MgPbSe2 [R3m, no. 160] by HSE06 → a-axis lattice constant 4.033 angstrom, c 21.20 angstrom, crystallographic density D_x 6.498 g/cm^3, mean NN distance 2.836 angstrom, shortest interatomic contact 2.731 angstrom
MgVO3 [Cmcm, no. 63], nickel-for-magnesium substitution (Ni_{Mg}), substitution level 1/6 by HSE06 → a-axis lattice constant 5.271 angstrom, length of lattice vector b 10.02 angstrom, c 5.225 angstrom, average distance from the dopant site to its 5 nearest neighbors 2.013 angstrom, relative change in mean atomic volume -0.141 %
Na2GeSe3 [P21/c, no. 14] by HSE06 → a-axis lattice constant 7.196 angstrom, length of lattice vector b 16.33 angstrom, c 6.090 angstrom; vs measured: a = 7.097, b = 16.068, c = 6.073 Å (X-ray diffraction, on the paper's own axes)
Ca3HfZr2N6 [C2/m], As substituting for N (next to 3 Ca, 2 Hf and 1 Zr), 1 in 18 by r2SCAN → a-axis lattice constant 14.88 angstrom, length of lattice vector b 3.342 angstrom, c 6.861 angstrom, average distance from the dopant site to its 6 nearest neighbors 2.578 angstrom, relative change in mean atomic volume 3.924 %
GaBSb2 [R3m, no. 160], tin-for-gallium substitution (Sn_{Ga}), doped with 25% tin by PBEsol → a-axis lattice constant 4.014 angstrom, c 20.43 angstrom, average distance from the dopant site to its 4 nearest neighbors 2.741 angstrom, relative change in mean atomic volume 3.300 %
CoPd3 [C2/m] by PBEsol → a-axis lattice constant 4.674 angstrom, length of lattice vector b 2.697 angstrom, c 8.823 angstrom, crystallographic density D_x 11.47 g/cm^3, mean NN distance 2.599 angstrom, avg. distance from Pd to its 12 NNs 2.703 angstrom
ZnSnPSb [Cc], Si substituting for P, 10% Si by r2SCAN → a-axis lattice constant 8.468 angstrom, length of lattice vector b 8.474 angstrom, c 7.290 angstrom, average distance from the dopant site to its 4 nearest neighbors 2.481 angstrom, relative change in mean atomic volume 0.128 %
CsGdMnSe3 [Cmcm, no. 63] by PBEsol (remark: not the ground state) → a-axis lattice constant 4.187 angstrom, length of lattice vector b 15.73 angstrom, c 10.99 angstrom; vs measured: a = 4.236, b = 15.761, c = 11.138 Å (single crystal, 153 K, single-crystal X-ray diffraction, on the paper's own axes)
RuPtNi2Al4 [P4mm, no. 99] by r2SCAN → a-axis lattice constant 3.006 angstrom, c 11.34 angstrom
beta-mercuric sulfide, palladium-for-mercury substitution (Pd_{Hg}), substitution level 1/16 by r2SCAN → a-axis lattice constant 5.900 angstrom, average distance from the dopant site to its 4 nearest neighbors 2.391 angstrom, relative change in mean atomic volume -1.423 %
SrInP [P3m1, no. 156], thallium-for-indium substitution (Tl_{In}), substitution level 1/9 by r2SCAN → a-axis lattice constant 4.197 angstrom, c 5.656 angstrom, average distance from the dopant site to its 3 nearest neighbors 2.815 angstrom, relative change in mean atomic volume 0.295 %
MgZn5O6 [C2/m, no. 12] by HSE06 → a-axis lattice constant 13.13 angstrom, length of lattice vector b 3.017 angstrom, c 6.028 angstrom
Y2V2O7 [Fd-3m, no. 227], iron-for-vanadium substitution (Fe_{V}), substitution level 1/8 by r2SCAN → a-axis lattice constant 10.00 angstrom, average distance from the dopant site to its 6 nearest neighbors 1.985 angstrom, relative change in mean atomic volume 0.121 %
CuInGeO4 [Cc, no. 9], gallium-for-germanium substitution (Ga_{Ge}), substitution level 1/4 by r2SCAN → a-axis lattice constant 6.620 angstrom, length of lattice vector b 10.08 angstrom, c 6.235 angstrom, average distance from the dopant site to its 4 nearest neighbors 1.855 angstrom, relative change in mean atomic volume -1.731 %
ScZrBi [I4/mmm, no. 139], tantalum-for-zirconium substitution (Ta_{Zr}), substitution level 1/10 by r2SCAN → a-axis lattice constant 4.229 angstrom, c 16.14 angstrom, average distance from the dopant site to its 12 nearest neighbors 3.152 angstrom, relative change in mean atomic volume -0.752 %
K2HN3C3O3 [Cmcm, no. 63], silicon-for-carbon substitution (Si_{C}) (site 2 of 2), substitution level 1/6 by HSE06 → a-axis lattice constant 13.66 angstrom, length of lattice vector b 6.732 angstrom, c 7.031 angstrom, average distance from the dopant site to its 3 nearest neighbors 1.616 angstrom, relative change in mean atomic volume 5.034 %
CaLaN4 [C2, no. 5] by r2SCAN → a-axis lattice constant 6.513 angstrom, length of lattice vector b 4.039 angstrom, c 6.527 angstrom
NiAs-type aluminum arsenide, zinc-for-aluminum substitution (Zn_{Al}), substitution level 1/18 by r2SCAN → a-axis lattice constant 3.759 angstrom, c 5.919 angstrom, average distance from the dopant site to its 6 nearest neighbors 2.648 angstrom, relative change in mean atomic volume 0.148 %
V5S4 [I4/m], Sb substituting for V (12-fold site), 1 in 15 by r2SCAN → a-axis lattice constant 9.139 angstrom, c 3.100 angstrom, average distance from the dopant site to its 12 nearest neighbors 2.714 angstrom, relative change in mean atomic volume 2.511 %
Ti2ZnN MAX phase, bismuth-for-zinc substitution (Bi_{Zn}), substitution level 1/8 by r2SCAN → a-axis lattice constant 3.016 angstrom, c 13.42 angstrom, average distance from the dopant site to its 12 nearest neighbors 2.950 angstrom, relative change in mean atomic volume 1.642 %
ordered Ga0.8Al0.2As0.4Sb0.6 [Cm, no. 8], selenium-for-antimony substitution (Se_{Sb}) (site 3 of 3), substitution level 1/9 by r2SCAN → a-axis lattice constant 13.93 angstrom, length of lattice vector b 4.207 angstrom, c 10.32 angstrom, average distance from the dopant site to its 4 nearest neighbors 2.596 angstrom, relative change in mean atomic volume -0.120 %
BaPtBi [P-6m2, no. 187], potassium-for-barium substitution (K_{Ba}), substitution level 1/8 by r2SCAN → a-axis lattice constant 4.717 angstrom, c 4.879 angstrom, average distance from the dopant site to its 12 nearest neighbors 3.698 angstrom, relative change in mean atomic volume -0.122 %
CaY2Se4 [P2/m], As substituting for Se (4-fold site), 1 in 16 by HSE06 → a-axis lattice constant 7.037 angstrom, length of lattice vector b 4.157 angstrom, c 7.209 angstrom, average distance from the dopant site to its 4 nearest neighbors 2.891 angstrom, relative change in mean atomic volume 0.504 %
Pd2Ag7 [P-31m, no. 162] by r2SCAN → a-axis lattice constant 4.970 angstrom, c 7.003 angstrom, crystallographic density D_x 10.73 g/cm^3, mean NN distance 2.844 angstrom, shortest interatomic contact 2.844 angstrom